crystal; space group; system; experiment; theory; V/N [Å³ per atom]
lead titanium oxide (PbTiO3); I4/mcm; 12 GPa; PbTiO3 (P4mm) at ambient pressure: volume = 12.67 Å³/atom (158 K, diffraction); PET-OMAD-S (machine-learned potential); 11.3